* NiLi3 in P4/mmm, on the lattice of NiAu3: HSE06 calculated energy band gap 0.00 eV
* orthorhombic titanium tin oxide (TiSnO$_{4}$) in Cmmm: SOGGA mean atomic volume 11.2 Å3/atom
* orthorhombic RhGeO$_{4}$ in Cmmm: TPSS density of states N(E) averaged over approximately E$_{F}$ ± 0.2 eV 0.478 states/eV per atom
* cubic intermetallic CrCo$_{2}$Al in Fm$\bar{3}$m, (001) plane strained biaxially by +2%: r2SCAN mean atomic volume 11.6 Å3/atom
* orthorhombic N$_{2}$O in Pnma, at p = 2 GPa: PBEsol+D3(BJ) mean atomic volume 12.8 Å3/atom
* tetragonal calcium tin telluride (Ca$_{4}$SnTe$_{5}$) in I4/mmm: PBEsol mean atomic volume 31.3 Å3/atom
* tetragonal intermetallic Zr$_{2}$Co in I4/mcm: TPSS (remark: doubtful: it includes the strain energy of another functional's geometry) formation energy per atom -0.25 eV/atom [lab value: formation enthalpy = -79.3 kJ/mol, or -0.274 eV per atom (by direct synthesis calorimetry)]
* trigonal palladium telluride (PdTe$_{2}$) in P$\bar{3}$m1, uniaxial [11$\bar{2}$0] strain of +1%: rev-vdW-DF2 density of states N(E) averaged over approximately E$_{F}$ ± 0.2 eV 0.512 states/eV per atom, average v$_{F}$ 6.244 10⁵ m/s, strain energy per atom 0.607 meV per atom, σ$_{uniaxial}$ (tensile > 0) 0.752 GPa
* cubic intermetallic ZnIr$_{2}$Ga in Fm$\bar{3}$m: N12 (remark: without LO-TO splitting) ω$_{max}$(Γ) 228 cm^-1
* tetragonal intermetallic Zr$_{2}$Ti$_{2}$PbSn in I4mm: WC calculated energy band gap 0.00 eV
* hexagonal intermetallic BaNi$_{3}$Ga$_{2}$ in P6/mmm: PBEsol density ρ 7.804 g/cm3, mean NN distance 2.564 angstrom, lattice parameter a 5.444 angstrom, unit-cell edge length c 3.755 angstrom, mean distance between the nickel site and the 8 closest atoms 2.585 angstrom
* zinc-blende SiGe in F-43m: r2SCANh calculated lowest direct bandgap 2.771 eV
* ZnO2 in Pa-3, -3% biaxial strain in the (001) plane: r2SCAN frequency of the lowest Γ-point optical mode (negative values denote imaginary frequencies) 116.9 cm^-1, relative permittivity ε$_{r}$ (electronic contribution, averaged over directions) 3.786, directionally averaged long-wavelength refractive index 1.946
* anticotunnite Li$_{2}$S, (100) plane strained biaxially by -1.5%: r2SCAN (remark: doubtful: two programs disagree under PBEsol) unit-cell edge length c 7.115 angstrom
* rhombohedral LaGaO$_{3}$, uniaxial [1$\bar{1}$00] strain of +3.6%: r2SCAN mean atomic volume 12.0 Å3/atom [lab value: unstrained LaGaO3 (R-3c): volume = 11.91 Å³/atom (diffraction)]
* MgPd2Cu in P4/mmm: r2SCAN density of states N(E) averaged over approximately E$_{F}$ ± 0.2 eV 0.200 states/eV per atom, average v$_{F}$ 8.300 10⁵ m/s
* rhombohedral lanthanum palladium silicide (LaPd$_{2}$Si) in R$\bar{3}$m, at the lattice parameters of LaPd$_{2}$Ga: HSE06 (remark: without LO-TO splitting) ω$_{max}$(Γ) 235 cm^-1
* hexagonal intermetallic Li$_{5}$Ni in P$\bar{6}$2m: HISS+SOC (remark: without LO-TO splitting) ω$_{max}$(Γ) 428 cm^-1
* monoclinic Ga$_{2}$BAlN$_{3}$As in Pm: PBEsol (remark: without LO-TO splitting) ω$_{max}$(Γ) 876 cm^-1
* rhombohedral gallium vanadium oxide (Ga$_{3}$VO$_{7}$) in R3m, (11$\bar{2}$0) plane strained biaxially by +2%: sX-LDA calculated lowest direct bandgap 4.948 eV
* tetragonal indium gallium aluminum antimonide (InGa$_{2}$AlSb$_{4}$) in I$\bar{4}$, +3% [110] uniaxial strain, lateral dimensions fixed: PET-MAD-S 1.6 (machine-learned potential) (remark: without LO-TO splitting) ω$_{max}$(Γ) 289 cm^-1
* orthorhombic intermetallic Y$_{2}$Pt$_{2}$Ag in Immm: BEEF-vdW (remark: doubtful: it relaxed to a cell whose proportions differ from the given one's by over 8%) formation energy per atom -0.93 eV/atom
* CsRbMg2Cl6 in Fm-3m: r2SCAN mean atomic volume 25.7 Å3/atom
* orthorhombic Hg$_{3}$STe$_{2}$ in Cmc2$_{1}$: r2SCAN lattice parameter a 13.49 angstrom, lattice constant b 7.740 angstrom, unit-cell edge length c 7.369 angstrom, density ρ 7.676 g/cm3, mean NN distance 2.664 angstrom
* cubic intermetallic CaLaPb$_{6}$ in Fm$\bar{3}$m: HSE06 (remark: doubtful: it includes the strain energy of another functional's geometry) formation energy per atom -0.45 eV/atom
* trigonal ZnH$_{2}$CdO$_{2}$Cl$_{2}$ in P3m1: BEEF-vdW calculated energy band gap 2.70 eV
* orthorhombic intermetallic Sr$_{2}$AlAu in Amm2: PBEsol density of states N(E) averaged over approximately E$_{F}$ ± 0.2 eV 0.826 states/eV per atom, average v$_{F}$ 3.688 10⁵ m/s, Hill shear modulus 11.36 GPa, VRH Young's modulus 30.68 GPa, direction-averaged Drude plasma frequency 3.839 eV, orientation-averaged ρλ product 16.68 10⁻¹⁶ Ω m²
* trigonal hafnium niobium molybdenum nitride (HfNbMoN$_{3}$) in P312: HSE06 formation energy per atom -1.00 eV/atom
* hexagonal cesium zinc antimonide (CsZnSb) in P$\bar{6}$m2: PBEsol (remark: doubtful) low-frequency dielectric constant 18.1
* rhombohedral lithium indium sulfide (LiInS$_{2}$) in R$\bar{3}$m: v2-sregTM electron band mass 0.48 m_0
* tetragonal lanthanum iron silicide (LaFe$_{2}$Si$_{2}$) in I4/mmm: PBEsol mean atomic volume 15.7 Å3/atom
* cubic intermetallic V$_{2}$MoCr in Fm$\bar{3}$m, +1.5% [110] uniaxial strain, lateral dimensions fixed: PBEsol (remark: without LO-TO splitting) ω$_{max}$(Γ) 301 cm^-1